Simulation summary

r2SCAN run on ordered CaIn0.5Ga0.5P (P4mm, no. 99) finished: average volume per atom = 24.6 Å3/atom
Stillinger-Weber (force field) run on ordered Cd0.8Zn0.2S0.6Se0.4 (Cm, no. 8) finished: average volume per atom = 24.9 Å3/atom
PBEsol run on In2AlN3 (I-4m2) finished: average volume per atom = 13.6 Å3/atom
SOGGA run on CdIrAlSn (Cmc21) finished: average volume per atom = 18.5 Å3/atom
r2SCAN run on Ba3In2Sb4 (C2/m, no. 12) finished: average volume per atom = 37.2 Å3/atom
r2SCAN run on YScO3 (R-3) finished: average volume per atom = 13.0 Å3/atom
HSE06 run on BaP2Zr (C2/m, no. 12) finished: average volume per atom = 24.7 Å3/atom
PET-OMAD-S (machine-learned potential) run on AsCaZn (C2/m, no. 12) finished: average volume per atom = 22.1 Å3/atom
PBEsol run on La3Mn2N5 (Immm, no. 71) (remark: not the ground state) finished: average volume per atom = 13.8 Å3/atom
PBEsol run on Bi2La4Sb2ScZr3 (C2, no. 5) finished: average volume per atom = 27.8 Å3/atom
MACE-MPA-0 (machine-learned potential) run on In2O3 (C2/m) finished: average volume per atom = 13.7 Å3/atom [experimental value: In2O3 (R-3c): volume 12.61 Å³/atom (diffraction)]
PBEsol run on YS2 (yttrium disulfide) (P-1, no. 2) finished: average volume per atom = 22.1 Å3/atom